{"formula": "(CH6N3)(H2AsO4)", "sg": "#14", "xc": "HSE06+D3", "theoretical direct gap Eg^dir [eV]": 5.85, "volumetric mass density [g/cc]": 2.12, "E_hull (compound itself excluded from the hull) [meV per atom]": 73}
{"formula": "niobium oxyphosphate (NbPO5)", "sg": "#20", "xc": "r2SCAN meta-GGA", "theoretical direct gap Eg^dir [eV]": 2.99}
{"formula": "Mn2HfSe4", "sg": "P21/m", "xc": "r2SCAN+rVV10", "theoretical direct gap Eg^dir [eV]": 0.39}
{"formula": "Zn2Mn2Ba2As2Te3", "sg": "#119", "xc": "HSE06 hybrid DFT", "theoretical direct gap Eg^dir [eV]": 1.32, "theoretical band gap with SOC [eV]": 1.20}
{"formula": "Sn2MgSb2", "sg": "#5", "case": "no spin", "xc": "r2SCAN+rVV10", "theoretical direct gap Eg^dir [eV]": 0.15}
{"formula": "MoMgF8", "sg": "#13", "xc": "r2SCAN+rVV10", "theoretical direct gap Eg^dir [eV]": 1.84}
{"formula": "V9Ga4In3O24", "sg": "#164", "xc": "r2SCAN+U", "theoretical direct gap Eg^dir [eV]": 1.24}
{"formula": "Be4MgCaP4", "sg": "#119", "xc": "HSE06 hybrid DFT", "theoretical direct gap Eg^dir [eV]": 1.59}
{"formula": "NbSeO4", "sg": "P1", "xc": "r2SCAN+rVV10", "theoretical direct gap Eg^dir [eV]": 0.90}
{"formula": "magnesium tin nitride (MgSnN2)", "sg": "#166", "xc": "HSE06 hybrid DFT", "theoretical direct gap Eg^dir [eV]": 3.36, "measured": "MgSnN2 (alloy, Fm-3m): band gap 2.3 eV"}
{"formula": "Au2AgAsS4", "sg": "#121", "xc": "HSE06 hybrid DFT", "theoretical direct gap Eg^dir [eV]": 0.30}
{"formula": "Li2V(PO4)F2", "sg": "Pnma", "xc": "r2SCAN+U", "theoretical direct gap Eg^dir [eV]": 1.76}
{"formula": "Ga2BeS4", "sg": "#82", "xc": "r2SCANh", "theoretical direct gap Eg^dir [eV]": 3.93, "theoretical band gap with SOC [eV]": 3.91, "volumetric mass density [g/cc]": 3.43, "E_hull (compound itself excluded from the hull) [meV per atom]": 6}
{"formula": "Co2BPSe6", "sg": "#146", "xc": "r2SCAN+rVV10", "theoretical direct gap Eg^dir [eV]": 1.11}
{"formula": "IrCa3O6", "sg": "#148", "xc": "HSE06 hybrid DFT", "theoretical direct gap Eg^dir [eV]": 2.25}
{"formula": "CaCl2F12", "sg": "#147", "xc": "HSE06 hybrid DFT", "theoretical direct gap Eg^dir [eV]": 5.00}
{"formula": "K2Hg2O4", "sg": "#65", "xc": "HSE06 hybrid DFT", "theoretical direct gap Eg^dir [eV]": 1.44}
{"formula": "Ba2SmMgN3", "sg": "P21", "xc": "r2SCAN+rVV10", "remark": "4f levels left out", "theoretical direct gap Eg^dir [eV]": 1.94}
{"formula": "RhMnBiSe4", "sg": "#12", "xc": "r2SCAN+rVV10", "theoretical direct gap Eg^dir [eV]": 0.75}
{"formula": "MoZrO5", "sg": "#2", "xc": "r2SCAN+rVV10", "theoretical direct gap Eg^dir [eV]": 3.65}
{"formula": "Li3YMn2Zr2N6", "sg": "P3m1", "xc": "HSE06 hybrid DFT", "theoretical direct gap Eg^dir [eV]": 1.22}
{"formula": "LiK2RbGe2Si2", "sg": "#62", "xc": "HSE06 hybrid DFT", "theoretical direct gap Eg^dir [eV]": 2.06, "theoretical band gap with SOC [eV]": 2.00}
{"formula": "SmK3Sb2", "sg": "#206", "xc": "HSE06 hybrid DFT", "remark": "4f levels left out", "theoretical direct gap Eg^dir [eV]": 1.98, "theoretical band gap with SOC [eV]": 1.89}
{"formula": "TaLaBa2O6", "sg": "#12", "xc": "HSE06 hybrid DFT", "theoretical direct gap Eg^dir [eV]": 5.20, "theoretical band gap with SOC [eV]": 5.08}